First-principles data

Ni2O3 (space group R-3c)
functional: r2SCAN+U
V/N: 10 Å³ per atom

hexagonal CeCo3B2 (space group P6/mmm, hexagonal)
functional: DFT (PBE)
bulk elastic modulus: 211 GPa

orthorhombic NaCuMnS2 (space group Fdd2, orthorhombic)
functional: DFT (r2SCAN)
D_calc: 3.53 g/cc
E_coh: 3.73 eV atom⁻¹

tetragonal NaBeAs (space group P4/nmm, tetragonal)
functional: HSEsol
V/N: 17 Å³ per atom
experiment: NaBeAs (P63/mmc): volume = 18.85 Å³/atom (diffraction)

triclinic Mn3SbO6 (space group P1, triclinic)
functional: r2SCAN+U
D_calc: 5.53 g/cc

rhombohedral Zr2Cu4Zn (space group R-3m, rhombohedral)
functional: DFT (r2SCAN)
remark: the magnetic order is undecided
largest atomic magnetic moment: 0.06 μ_B
μ0M: 0.03 T
abs(P(EF)): 6 %
magnetic energy difference ΔE = E_other − EFM (lowest-energy other order): 1 meV per magnetic atom

rhombohedral Rh2Cu5 (space group R-3m, rhombohedral)
functional: DFT (r2SCAN)
V/N: 12 Å³ per atom

CaCdPb (space group P-62m)
functional: DFT (r2SCAN)
heat of formation: -0.5 eV atom⁻¹

tetragonal Os2Be2Si (space group I4/mmm, tetragonal)
functional: DFT (r2SCAN)
D_calc: 12.41 g/cc
E_coh: 5.78 eV atom⁻¹
electronic density of states at the Fermi level N(EF): 0.858 per eV per atom

monoclinic LiMnO2 (space group P2_1/c, monoclinic)
functional: r2SCAN+U
largest atomic magnetic moment: 3.37 μ_B
μ0M: 0.00 T
magnetic energy difference ΔE = E_other − EFM (lowest-energy other order): -19.4 meV per magnetic atom
experiment: LiMnO2 (Pmmn): ordered moment = 3.69 μB (for Mn, at 11 K, by neutron diffraction, on a powder)

triclinic LiMg3Mn2Te6 (space group P1, triclinic)
functional: DFT (r2SCAN)
largest atomic magnetic moment: 4.42 μ_B
μ0M: 0.00 T
magnetic energy difference ΔE = E_other − EFM (lowest-energy other order): -27 meV per magnetic atom

rhombohedral CoSc7I12 (space group R-3, rhombohedral)
functional: r2SCAN+U+rVV10
heat of formation: -1.2 eV atom⁻¹

monoclinic LiFe2N2 (space group Cc, monoclinic)
functional: DFT (r2SCAN)
net spin moment: 0.0 μ_B/atom

CaInBr3 (space group Cmcm)
functional: r2SCAN+rVV10
V/N: 32 Å³ per atom

Cr3PtN (space group Pm-3m)
functional: DFT (PBEsol)
largest atomic magnetic moment: 1.30 μ_B
μ0M: 0.19 T
abs(P(EF)): 3 %
magnetic energy difference ΔE = E_other − EFM (lowest-energy other order): -39 meV per magnetic atom

monoclinic Cu3CrF12 (space group P2_1/c, monoclinic)
functional: r2SCAN+U
heat of formation: -2.0 eV atom⁻¹

orthorhombic CsLi2Br3 (space group Immm, orthorhombic)
functional: DFT (r2SCAN)
high-frequency dielectric constant ε∞ (r2SCAN): 2.89

orthorhombic MnCr2WO8 (space group Immm, orthorhombic)
functional: r2SCAN+U
largest atomic magnetic moment: 2.53 μ_B
μ0M: 0.00 T
magnetic energy difference ΔE = E_other − EFM (lowest-energy other order): -21 meV per magnetic atom

tetragonal CsZn4AsP2 (space group P4/mmm, tetragonal)
functional: hybrid DFT (HSE06)
computed bandgap: 0.9 eV

Sr2GdTaO6 (space group I4/m)
functional: hybrid DFT (HSE06)
largest atomic magnetic moment: 6.84 μ_B
μ0M: 0.57 T
magnetic energy difference ΔE = E_other − EFM (lowest-energy other order): 0.0 meV per magnetic atom

double perovskite LiLa2MoO6
functional: r2SCAN+U
current spin polarization along the optimal direction: 0.0 %
maximum altermagnetic spin splitting: 0.00 eV
avg. altermagnetic splitting ΔE_avg: 0.000 eV
energy of the lowest non-altermagnetic order relative to the lowest altermagnetic order: -2.3 meV per magnetic atom

monoclinic TlFeSe2 (space group C2/m, monoclinic)
functional: DFT (PBE)
net spin moment: 0.0 μ_B/atom

orthorhombic BaAgF4 (space group Cmc2_1, orthorhombic)
functional: DFT (r2SCAN)
heat of formation: -2.7 eV atom⁻¹

orthorhombic Rb2AgP (space group Cmcm, orthorhombic)
functional: r2SCAN+rVV10
net spin moment: 0.0 μ_B/atom

NaWN2 (space group I-42d), no spin
functional: DFT (r2SCAN)
shear modulus of elasticity: 33 GPa
modulus of elasticity: 86 GPa

TaCoNi (space group Imma)
functional: DFT (PBE)
net spin moment: 0.0 μ_B/atom

orthorhombic TmAsS (space group Pnma, orthorhombic)
functional: DFT (r2SCAN)
V/N: 20 Å³ per atom

tetragonal LaBi2O4Cl (space group P4/mmm, tetragonal), pH: 7
functional: a Pourbaix diagram (r2SCAN+rVV10, with tabulated energies of ions and oxides)
thermodynamic driving force for aqueous decomposition at pH 7 and a potential of 1.23 V: 0.05 eV atom⁻¹
dissolved plus gaseous atom fraction on an O- and H-free basis (pH = 7, E = 1.23 V): 50 %
volume ratio of oxygen-containing solid products to the parent phase at pH 7 and 1.23 V: 0.6

CdFeOCl3 (space group P2/m), transition: Néel
functional: r2SCAN linear response
Curie-Weiss temperature from linear response: -1572 K
magnon bandwidth from linear-response theory: 185 meV
spin-wave velocity vsw from linear-response theory: 84.5 km/s

MgMnCl6 (space group R-3)
functional: DFT (PBE)
heat of formation: -1.2 eV atom⁻¹

tetragonal TiF2 (space group P4_2/mnm, tetragonal)
functional: r2SCAN+U
D_calc: 3.56 g/cc
energy above the convex hull of competing phases: 82 meV/atom
experiment: TiF2 (phase not stated): density = 3.7 g/cm³

tetragonal Ti3Ta2Al12Si3 (space group I-4m2, tetragonal), spin-paired calculation
functional: DFT (PBE)
V/N: 15 Å³ per atom